| Formula | Symmetry | System | experiment | Method | Volume per atom [Å³ per atom] |
|---|---|---|---|---|---|
| cubic BaTiO3 | Pm-3m | -0.75% biaxial strain in the (001) plane | unstrained BaTiO3 (Pm-3m): volume = 13.14 Å³/atom (298 K, diffraction) | optB88-vdW | 13.0 |
| CuPt-ordered InGaSb$_2$ | - | -1.5% equibiaxial strain in (0001) | - | PET-OMat-S (machine-learned potential) | 32.6 |